Task: estimate the PBEsol result for Tl3AsSe3 (space group R3m).
Answer: mean atomic volume 28 Å^3/atom
In the lab, Tl3AsSe3 (R3m) shows a volume of 28.50 Å³/atom (diffraction).

Task: estimate the LDA result for trigonal HfO2 (space group P-3m1, trigonal).
Answer: mean atomic volume 13 Å^3/atom
Experimentally, HfO2 (P21/c) has a volume of 11.53 Å³/atom (diffraction).

Task: estimate the PBE result for GaN.
Answer: mean atomic volume 12 Å^3/atom
When it is measured, the volume is 11.52 Å³/atom (diffraction).

Q: What does PET-OMat-S (machine-learned potential) give for Au3In (space group Pmmn)?
A: The mean atomic volume is 19 Å^3/atom.
In the lab, it shows a volume of 17.98 Å³/atom (diffraction).

Q: What does SevenNet-0 (machine-learned potential) give for ordered chalcopyrite ZnSnP2?
A: The mean atomic volume is 23 Å^3/atom.

Task: estimate the MACE-MPA-0 (machine-learned potential) result for γ-MoC (space group P-6m2, hexagonal).
Answer: mean atomic volume 10 Å^3/atom

Task: estimate the PET-MAD-S 1.6 (machine-learned potential) result for B20 RuSi.
Answer: mean atomic volume 13 Å^3/atom

Q: What does PBEsol give for rhombohedral TiGaO3 (space group R3c, rhombohedral)?
A: The mean atomic volume is 10 Å^3/atom.